First-principles data

Compound	Space group	Case	Functional	Remark	Result	expt.
Ca₂₆CdO₂₇	#225	-	r2SCAN0	-	theoretical band gap 6.56 eV	-
scheelite-type lutetium phosphate	-	-	DFT-HSE06	-	volume 10.5 Å³ per atom	LuPO4 (I41/amd): volume = 11.44 Å³/atom (298 K, diffraction)
AuO	#12	Liᵢ defect	the study of a defect (r2SCAN+rVV10, against HSE06's band edges)	-	defect's formation energy in mid-gap, under the growth that favours it 1.85 eV; interstitial's formation energy in mid-gap, from its element -1.74 eV	-
AgPN₂	#122	-	DFT-r2SCAN	-	bulk modulus 198 GPa	-
Ti₂CH	#166	-	DFT-r2SCAN	-	bulk modulus 171 GPa	-
Ti₄As₃	#220	(100) surface	DFT-r2SCAN	-	surface energy 1.30 J/m²	-
ordered Cd₀.₂Zn₀.₈O	#36	-	DFT-r2SCAN	-	density 5.98 g/cm³; energy above competing phases 20 meV/atom; cohesive energy 3.63 eV/atom	-
Mg₃₂SnC₁₅	#229	-	r2SCANh	-	volume 13.9 Å³ per atom	-
ZrSI	#63	-	r2SCAN+rVV10	-	net moment 0.00 μB per atom	-
Ta₈Nb₃W₂	#2	(12̄2) surface	DFT-r2SCAN	-	work function 4.77 eV	-
ordered CdTe₀.₂₅Se₀.₇₅	#215	-	r2SCAN+rVV10	-	bulk modulus 51 GPa	-
ordered SiTe₀.₇₅Se₀.₂₅	#13	-	DFT-HSE06	-	theoretical band gap 0.00 eV	-
Ba₅In₄Bi₅	#104	-	DFT-r2SCAN	-	net moment 0.00 μB per atom	-
melilite-type La₂Be₂GeO₇	-	-	DFT-r2SCAN	-	density 5.45 g/cm³; energy above competing phases -21 meV/atom; cohesive energy 6.37 eV/atom	-
Mg2Cd3Se5	I-4m2	-	r2SCAN+rVV10	-	binding energy of a hydrogen-like donor 33.0 meV; orbital radius of a hydrogen-like donor 26.2 Å; static permittivity that screens a point charge 8.3	-
CaPtCu₄	#187	-	DFT-r2SCAN	-	energy of formation -0.32 eV per atom	-
monoclinic tridymite (SiO2)	Cc	(10-2) surface	DFT-r2SCAN	may be polar	surface energy 2.09 J/m²	SiO2 (phase not stated): mean surface energy = 0.3 J/m²
ordered Ba₀.₈₇₅Sr₀.₁₂₅WN₃	#1	-	DFT-HSE06	-	theoretical band gap with spin-orbit coupling 2.29 eV; density 7.16 g/cm³; energy above competing phases 64 meV/atom	-
wurtzite AlN	P63mc	-	an optimally tuned hybrid (PBE-based)	-	theoretical excess of the least direct gap over the band gap, by the optimally tuned hybrid 0.00 eV; tuned share of exact exchange at short range 30.0 %; spread of the Wannier function that it's tuned on 1.29 Å²	-
Sr₈Cu₇BeF₃₂	#71	-	r2SCAN+U	-	bulk modulus 75 GPa	-
MoBe4Cd3Sn8P16	I-4	-	r2SCANh	-	energy of formation -0.17 eV per atom	-
BaRhF₅	#15	(112̄) surface	DFT-r2SCAN	-	surface energy 0.43 J/m²	-
zinc aluminate spinel	#227	-	evGW0 from r2SCAN	-	least direct gap by evGW0 7.61 eV	-
SrSn₂O₃	#54	Al_Sn defect	the study of a defect in HSE06 (with r2SCAN+rVV10's lattice and size correction)	-	defect's donor level by HSE06, below the conduction-band bottom 0.98 eV; defect's deepest level by HSE06, from the nearer band edge 0.98 eV	-